- PdNi2In (P4/mmm, no. 123): r2SCAN+rVV10 atomic volume 14 Å^3/atom
- SrNiAuZn2 (Cmcm): BEEF-vdW (remark: doubtful) SrAu2Zn2–SrNi2Zn2 mixing energy (I4/mmm endmembers as reference) -8.616 meV atom⁻¹
- Zr3S4Se2 (Cm, no. 8): r²SCAN (remark: doubtful: it includes the strain energy of another functional's geometry) formation energy -1.7 eV atom⁻¹
- 1T-TaTe2 (P-3m1): DFT-LDA density of states within about 0.2 eV of the Fermi energy 0.625 states/eV per atom, mean carrier speed at the Fermi energy 4.885 10⁵ m/s
- Cu2MnSiS3Te (Cm, no. 8): HISS (remark: not the ground state; doubtful) electron effective mass m* 0.29 m_e
- NiAu3 (I4/mmm, no. 139): vdW-DF-C09 formation energy 0.1 eV atom⁻¹
- Sc2SnP (Cmcm, no. 63): PET-OMat-S (machine-learned potential) formation energy -1.0 eV atom⁻¹
- Sc2O3 (R-3, no. 148): PET-OMAD-S (machine-learned potential) B_0 144 GPa [experimental value: Sc2O3 (Ia-3): bulk modulus = 188 GPa (isothermal)]